Simulation summary

1. ZnZrNb₂O₈ (space group P2, No. 3), (101) surface: r²SCAN+rVV10 (remark: a learned potential puts a cut that couldn't be used 0.21 J/m² lower) semilocal electron affinity 3.96 eV, semilocal ionisation energy 7.72 eV
2. FeCo₃Ni₃ (space group P6₃/m, No. 176): r2SCAN shear modulus 102 GPa, Young's modulus 264 GPa
3. SnGe2O6 (space group Ibam): r2SCAN density 4.01 g/cm³, energy above competing phases 198 meV/atom, cohesive energy 4.76 eV/atom
4. Sc₇CrV₈O₃₂ (space group C2, No. 5): r2SCAN bulk modulus 156 GPa
5. YPb₂ (space group I4/mmm, No. 139): r2SCAN net magnetic moment 0.21 μB per atom
6. Sr₂RhCu (space group R3m, No. 160): r²SCAN+rVV10 bulk modulus 29 GPa
7. CaMg₄₀Zn₇N₃₂ (space group Imm2, No. 44), (211) surface: r2SCAN surface energy 1.45 J/m²
8. δ-AuSn, (20-21) surface: r2SCAN surface energy 0.66 J/m²
9. HfOS (hafnium oxysulfide) (space group P2₁3, No. 198): DD-RSH-CAM with spin-orbit coupling calculated excess of the least direct gap over the band gap by DD-RSH-CAM 0.80 eV
10. Rh₂AlGe₂ (space group P-3m1, No. 164): r2SCAN lowest plasma frequency of any direction 3.87 eV, highest plasma frequency of any direction 4.93 eV, plasma frequency along a 4.93 eV, plasma frequency along b 4.93 eV, plasma frequency along c 3.87 eV, root-mean-square Fermi velocity 7.92 10⁵ m/s
11. Co₆Ge₂Si (space group Amm2, No. 38): r2SCAN density 8.55 g/cm³, energy above competing phases 99 meV/atom, cohesive energy 4.59 eV/atom, states at Fermi level 0.44 per eV per atom
12. Zn₂SnGeN₄ (space group Pmn2₁, No. 31): the study of doping limits (r²SCAN+rVV10, against HSE06's band edges) n-type doping limit below the conduction-band bottom -0.32 eV, p-type doping limit above the valence-band top 0.76 eV
13. delafossite YCuO2 (space group R-3m): r2SCAN formation energy -2.60 eV per atom
14. K₂Bi₈Se₁₃ (space group C2/m, No. 12), (001) surface: r2SCAN (remark: may be polar) surface energy 0.34 J/m²
15. Y₂CoMnO₆ (space group P2₁/c, No. 14): r2SCAN shear modulus 84 GPa, Young's modulus 220 GPa
16. Fe₇Co₄Ga (space group Cmmm, No. 65), (001) surface: r2SCAN surface energy 2.45 J/m²
17. MnP-type iridium monosilicide (space group Pnma, No. 62): r2SCAN formation energy -0.73 eV per atom [experimental value: formation enthalpy = -128.8 kJ/mol (powder, high-temperature direct synthesis calorimetry)]
18. Li₇NbO₆ (space group R3, No. 146): r2SCAN density 3.07 g/cm³, energy above competing phases 40 meV/atom, cohesive energy 4.77 eV/atom
19. CuScSeS (space group P3m1, No. 156): r²SCAN+rVV10 density 4.68 g/cm³, cohesive energy 4.90 eV/atom
20. ordered inverse spinel zinc orthostannate (space group P4₁22, No. 91): r²SCAN+rVV10 density 6.47 g/cm³, energy above competing phases 2 meV/atom, cohesive energy 4.36 eV/atom [experimental value: Zn2SnO4 (spinel, Fd-3m): density = 6.393 g/cm³ (X-ray density)]
21. SrMg₃₁Ru₃₂P₃₂ (space group Cm, No. 8): r2SCAN calculated band gap 0.00 eV
22. TiRh2Cu (space group Fm-3m): r²SCAN+rVV10 shear modulus 66 GPa, Young's modulus 181 GPa
23. Co₂AsTe₂ (space group P6₃/mmc, No. 194): r2SCAN bulk modulus 31 GPa
24. Nd₃GeTe₂ (space group Fddd, No. 70): r²SCAN+rVV10 (remark: 4f levels left out) calculated band gap 0.00 eV